First-principles data

CaGe₂O₅ (No. 2), biaxial ε_∥ = +2%, (100) plane by PET-OMat-S (machine-learned potential) -> atomic volume 12 Å3/atom [observed: unstrained CaGe2O5 (P-1): volume = 11.35 Å³/atom (diffraction)]
CdSnS₂ (No. 123) by PBEsol -> E_form -0.5 eV per atom
Al₆WO₁₂ (No. 148) by PBEsol -> ε_s 21
La2Pt4ZnAg3 (C222), +2% biaxial strain in the (100) plane by HSE06 -> theoretical bandgap energy 0.0 eV
K₂NaOBr (No. 123) by DD-RSH-CAM -> theoretical direct gap E_g,dir 4.255 eV
PdPtSn₂S₈ (No. 2), +3.6% (100) biaxial strain, out-of-plane dimension fixed by PET-MAD-S 1.6+D3(BJ) (machine-learned potential) (remark: without LO-TO splitting) -> highest Γ-point phonon frequency 326 1/cm
Cs4Br3I (Cmmm) by r2SCAN -> softest optical mode frequency at q = 0 (negative if unstable) 22.05 1/cm, mean electronic dielectric constant ε_∞ 2.495, zero-frequency electronic refractive index (directional average) 1.580
RbAgCaH₄ (No. 107) by PET-MAD-S 1.6 (machine-learned potential) -> atomic volume 18 Å3/atom
Mg3HgZn4S8 (P3m1) by PBEsol -> E_form -0.9 eV per atom
WRuSi₂ (No. 187) by BEEF-vdW -> softest optical mode frequency at q = 0 (negative if unstable) 155.2 1/cm
ordered Al₀.₅Sc₀.₅N (No. 12), biaxial ε_∥ = +1.5%, (100) plane by r2SCAN -> softest optical mode frequency at q = 0 (negative if unstable) 145.5 1/cm, mean electronic dielectric constant ε_∞ 7.201, zero-frequency electronic refractive index (directional average) 2.683
LaOsSi₃ (No. 107), biaxial ε_∥ = -1%, (001) plane by r2SCAN -> softest optical mode frequency at q = 0 (negative if unstable) 122.8 1/cm
C40 CrSi2 (P6222) by PET-OMAD-S+D3(BJ) (machine-learned potential) -> atomic volume 11 Å3/atom [observed: volume = 12.02 Å³/atom (diffraction)]
molybdenum trisulphide (No. 173) by PBEsol -> softest optical mode frequency at q = 0 (negative if unstable) -74.91 1/cm
FrPtH (Cmcm) by optB88-vdW -> atomic volume 27 Å3/atom
tetragonal zirconium dioxide by HSE06 -> theoretical bandgap energy 5.7 eV [observed: band gap = 5.8 eV (tetragonal)]